## rutile-type ZrO2
SevenNet-l3i5 (machine-learned potential) results
cell volume per atom: 13.3 Å³/atom
measured: ZrO2 (P21/c): volume = 11.72 Å³/atom (diffraction)

## AlAs, under uniaxial strain of -3% in the [111] direction
DFT (PBE) results
total energy per atom referenced to zero strain: 8.308 meV per atom
uniaxial stress σ (positive in tension): -3.716 GPa

## TiNb3Ru8Al4 (space group R-3m), (0001)-plane biaxial strain: -1.2%
DFT (PBEsol) results
cell volume per atom: 14.0 Å³/atom

## V7WCN5 (space group Amm2), +3.6% [100]/[010] shear strain
DFT (PBE) results
N(E) within ~0.4 eV of EF: 0.573 states/eV per atom
total energy per atom referenced to zero strain: 8.110 meV per atom
shear stress τ: 7.198 GPa